We ran AM05 on AgMgRhH6 [F-43m] (remark: without LO-TO splitting) and found that its top zone-centre optical mode is 1957 cm⁻¹.

In experiments on unstrained ZnMoO4 (P2/c), the highest zone-centre phonon is 878 cm⁻¹ (powder, FT-Raman). We ran DFT-r2SCAN on zinc molybdate (ZnMoO₄) [P2₁/c, No. 14] (under biaxial strain of -1.5% in the (001) plane) (remark: without LO-TO splitting) and found that its top zone-centre optical mode is 1011 cm⁻¹.

We ran DFT-HSE06 on In₄N₂PAs [Pm, No. 6] ([010], [001] shear strain component = +2.25%) (remark: without LO-TO splitting) and found that its top zone-centre optical mode is 508 cm⁻¹.

We ran DFT-PBEsol on CdMg₂SeTe₂ [C222, No. 21] (keeping the CdMg₂STe₂ lattice) (remark: without LO-TO splitting) and found that its top zone-centre optical mode is 307 cm⁻¹.

We ran PET-OMat-S (machine-learned potential) on Lu₂IrNi₃ [R-3m, No. 166] (remark: without LO-TO splitting) and found that its top zone-centre optical mode is 281 cm⁻¹.

When SbS [P-3m1, No. 164] is calculated with optPBE-vdW (remark: without LO-TO splitting), the top zone-centre optical mode is 264 cm⁻¹.

We ran r2SCAN+D3(BJ) on VWSe₃Te [P3m1, No. 156] (remark: without LO-TO splitting) and found that its top zone-centre optical mode is 351 cm⁻¹.

We ran DFT-r2SCAN on Hf₂N₂O [I4/mmm, No. 139] (remark: without LO-TO splitting) and found that its top zone-centre optical mode is 801 cm⁻¹.

When ordered Mg₀.₄Cd₀.₂Zn₀.₄Se [R3m, No. 160] is calculated with DFT-r2SCAN (remark: without LO-TO splitting), the top zone-centre optical mode is 329 cm⁻¹.

When WH [P63/mmc] (-3% biaxial strain in the (0001) plane) is calculated with DFT (LDA) (remark: without LO-TO splitting), the top zone-centre optical mode is 1128 cm⁻¹.

When CsAuCdSe₂ [Cmme, No. 67] (under biaxial strain of +0.75% in the (001) plane) is calculated with DFT-r2SCAN (remark: without LO-TO splitting), the top zone-centre optical mode is 230 cm⁻¹.

When In₄Al₄NAs₇ [R3m, No. 160] (under 1 GPa) is calculated with DFT-r2SCAN (remark: without LO-TO splitting), the top zone-centre optical mode is 712 cm⁻¹.

We ran PET-OMat-S+D3(BJ) (machine-learned potential) on ordered GaP₀.₄As₀.₄Sb₀.₂ [R3m, No. 160] (remark: without LO-TO splitting) and found that its top zone-centre optical mode is 359 cm⁻¹.

Measurements on AlN (F-43m) find a highest zone-centre phonon of 646 cm⁻¹ (film, infrared spectroscopic ellipsometry). When zincblende aluminum nitride (ε_[110] = -1%, uniaxial) is calculated with DFT-r2SCAN (remark: without LO-TO splitting), the top zone-centre optical mode is 672 cm⁻¹.

When InGaAl4N3P3 [Cm] (-1.5% uniaxial strain along [100]) is calculated with DFT-r2SCAN (remark: without LO-TO splitting), the top zone-centre optical mode is 708 cm⁻¹.

We ran DFT-HSE06 on Lu₂MnCo₂ [Immm, No. 71] (remark: doubtful: it relaxed to a cell whose proportions differ from the given one's by over 8%; without LO-TO splitting) and found that its top zone-centre optical mode is 257 cm⁻¹.